Computed values

## W2Si (Fddd)
r²SCAN results
compression modulus: 300 GPa

## FeCuGa (Cmcm)
r²SCAN results
compression modulus: 141 GPa

## CuGaNiSc (F-43m, no. 216)
r²SCAN results
total magnetic moment per atom: 0.00 Bohr magnetons per atom

## CMo2Nb3 (C2/m, no. 12)
r²SCAN results
atomic volume: 15.2 Å³/atom

## AlNi5P (P4/mmm, no. 123)
r²SCAN results
enthalpy of formation: -0.54 eV per atom

## (310) AsCl5 surface (P4/nmm, no. 129)
r2SCAN+rVV10 results
remark: perhaps lowered by a distortion
E_surf: 0.13 J/m2

## F6RaSi (F-43m, no. 216)
AFQMC on the volume (with the RPA's size correction) results
AFQMC equilibrium volume: 16.84 Å³/atom
relative change in cell volume on going from DFT to auxiliary-field QMC: -1.3 %
auxiliary-field QMC bulk modulus B: 33 GPa

## Ba3YN3 (Cmc21)
r2SCAN+rVV10 results
enthalpy of formation: -0.99 eV per atom

## AlBaO4Rh (P-1, no. 2)
r²SCAN results
enthalpy of formation: -2.40 eV per atom

## La2O6RhY (C2/c, no. 15)
r2SCAN+rVV10 results
atomic volume: 15.0 Å³/atom

## B3I2N3 (Cm, no. 8)
r2SCAN+rVV10 results
calculated energy gap: 1.20 eV

## FeRu (R-3m), (01-12) surface
r²SCAN results
E_surf: 2.30 J/m2

## Al3FeRh2 (P4/mmm, no. 123), double counting: fixed, bands: r2scan, kelvin: 600
r2SCAN+DMFT at 600 K with a fixed double counting, paramagnetic results
DMFT bandgap Eg in the PM phase: 0.0 eV
max. long-lived local moment mz (DMFT, PM phase): 0.53 μ_B
largest single-axis instantaneous local moment from dynamical mean-field theory: 1.68 μ_B

## Fr4SrCdPo4 (I222)
r2SCAN+rVV10 results
calculated minimum direct energy gap: 1.69 eV

## Mg3Mn2N4 (Pnma, no. 62)
r²SCAN results
density: 4.22 g/cc
decomposition energy ΔEd (compound minus competing phases): 70 meV atom⁻¹
cohesive energy of the solid: 4.18 eV per atom

## CuO5Y3 (P2_1/m, no. 11)
PET-MAD, harmonic, on a structure that the potential relaxed and DFT didn't results
minimum optical mode frequency at Γ from a machine-learning force field (MLFF, imaginary modes negative): 13 cm⁻¹
highest zone-centre mode wavenumber from an ML force field neglecting LO/TO splitting: 732 cm⁻¹
MLIP-predicted frequency of the softest cell-doubling mode (negative for an unstable mode): 6 cm⁻¹
imaginary soft-mode frequency from an ML potential (most negative value, 0 if none): 0 cm⁻¹
maximum phonon frequency (machine-learning potential): 732 cm⁻¹
MLIP-predicted mean phonon wavenumber: 309 cm⁻¹

## Ag2Fe2O5Zr (P-1, no. 2)
r2SCAN+U results
enthalpy of formation: -1.87 eV per atom

## MgBeSe2 (Pmn21)
r2SCAN+rVV10 results
density: 4.22 g/cc
decomposition energy ΔEd (compound minus competing phases): 42 meV atom⁻¹
cohesive energy of the solid: 3.94 eV per atom

## BFeSe3 (C2/m, no. 12)
r2SCAN+rVV10 results
atomic volume: 18.4 Å³/atom

## AlCrN4Zn3 (P2/m, no. 10)
r²SCAN results
max. atomic moment: 2.58 μ_B
magnetisation μ0M: 0.00 T
energy of the lowest non-ferromagnetic order relative to the ferromagnetic state: -2 meV per magnetic atom

## Ga3LaO3 (P-3m1, no. 164)
r²SCAN results
atomic volume: 18.2 Å³/atom

## wurtzite CoO
r2SCAN+U results
atomic volume: 11.9 Å³/atom
experiment: CoO (Fm-3m): volume 9.65 Å³/atom (diffraction)

## CoCr3Te6 (P-31c, no. 163)
r2SCAN with spin-orbit coupling, self-consistent results
MAE per unit volume K in r2SCAN with self-consistent spin-orbit coupling: 2.47 MJ/m³
MCA energy per magnetic atom calculated self-consistently with r²SCAN: 0.938 meV

## AsCuSe2 (P3m1, no. 156)
r2SCAN+rVV10 results
total magnetic moment per atom: 0.00 Bohr magnetons per atom

## NiAlTaO6 (Pbcn)
r2SCAN+U results
calculated energy gap: 1.93 eV

## Ca4ClFN2 (R-3m, no. 166)
r²SCAN results
total magnetic moment per atom: 0.00 Bohr magnetons per atom

## MoN2Ni (P6_3/mmc, no. 194), u: 10.0, double counting: fixed, bands: r2scan, kelvin: 600
r2SCAN+DMFT at 600 K with U = 10 eV and a fixed double counting results
spectral weight on magnetic ions normalised to the total at the poorer edge of the DMFT energy gap, assigned 0 if there is no gap or a broad band sets it: 0.00 %

## (210) Al2O3 surface (P4/m, no. 83)
r²SCAN results
E_surf: 1.18 J/m2
experiment: Al2O3 (phase not stated): mean surface energy 0.905 J/m² (face)

## RuPd3P5 (C2/c), no spin
r2SCAN+rVV10 results
atomic volume: 15.8 Å³/atom

## Cu3PdSbSe5 (P2_1, no. 4)
r2SCAN+rVV10 results
total magnetic moment per atom: 0.00 Bohr magnetons per atom

## B4Be4Cr2W (I4/mmm, no. 139), NSP calculation
r²SCAN results
density: 6.86 g/cc
cohesive energy of the solid: 5.18 eV per atom
electronic DOS g(EF): 0.396 per eV per atom

## BaCa2P2 (P-3m1, no. 164)
r2SCAN+rVV10 results
shear modulus: 25 GPa
Young's modulus E: 63 GPa